crystal & space group & experimental value & theory & remark & cell volume per atom [Å3/atom] \\
\hline
B1 CdO & - & volume 12.95 Å³/atom (diffraction) & r²SCAN & - & 13.2 \\
Sc₃AlInN₅ & Cm, no. 8 & - & GGA-PBEsol & - & 10.9 \\
HfZrO₄ & Pc, no. 7 & - & SevenNet-l3i5 (machine-learned potential) & - & 11.6 \\
Al₅GaAs₆ & P31m, no. 157 & - & GGA-PBEsol & - & 23.0 \\
RuC₂ & Pmmn, no. 59 & - & PET-MAD-S 1.6 (machine-learned potential) & - & 9.5 \\
ZrGe₂SiO₈ & Cmmm, no. 65 & - & rigid-ion Morse (force field) & - & 10.0 \\
Zn₃SeS₂ & Imm2, no. 44 & - & PET-OMAD-S+D3(BJ) (machine-learned potential) & - & 19.6 \\
MnFe₃ & Cmmm, no. 65 & - & SevenNet-l3i5 (machine-learned potential) & - & 11.3 \\
orthorhombic tridymite (SiO2) & C2221 & volume 15.08 Å³/atom (diffraction) & BKS (force field) & - & 14.8 \\
KNa₃Ba₂Sn₂O₈ & P1, no. 1 & - & PBE+D3(BJ) & - & 16.1 \\
Cs₂H₄AsPO₈ & Pm, no. 6 & - & MACE-MPA-0+D3(BJ) (machine-learned potential) & - & 15.2 \\
Li9BiSb2 & Immm & - & GGA-PBEsol & - & 17.5 \\
SiGe & Pmma, no. 51 & - & SevenNet-l3i5 (machine-learned potential) & - & 21.9 \\
MgLuLi₂ & Fm3̄m, no. 225 & - & MACE-MPA-0 (machine-learned potential) & - & 22.2 \\
CsAgF3 & I4/mcm & volume 17.94 Å³/atom (diffraction) & PET-MAD-S 1.6 (machine-learned potential) & doubtful & 17.3 \\
Ga7AlSbP2As5 & Pm & - & GFN1-xTB (tight binding) & - & 23.9 \\
δ-GaSe & P63mc & volume 24.41 Å³/atom (diffraction) & SevenNet-0+D3(BJ) (machine-learned potential) & - & 24.8 \\
ZnSnSb₂ & I4̄2d, no. 122 & - & GGA-PBEsol & - & 31.0 \\
ZrTiGe₂ & Amm2, no. 38 & - & LDA & - & 16.7 \\
WMoSSe₃ & Pmn2₁, no. 31 & - & PET-OMAD-S+D3(BJ) (machine-learned potential) & - & 18.2 \\
In₂Ga₃Sb₅ & Imm2, no. 44 & - & GGA-PBEsol & - & 30.9 \\
Cs₃TeF & Pm3̄m, no. 221 & - & RPBE & - & 44.3 \\
NbB & I4/mmm, no. 139 & NbB (Cmcm): volume 11.39 Å³/atom (diffraction) & LDA & - & 11.8 \\
Au5CuSn6 & P-3m1 & - & MACE-MPA-0 (machine-learned potential) & - & 23.1 \\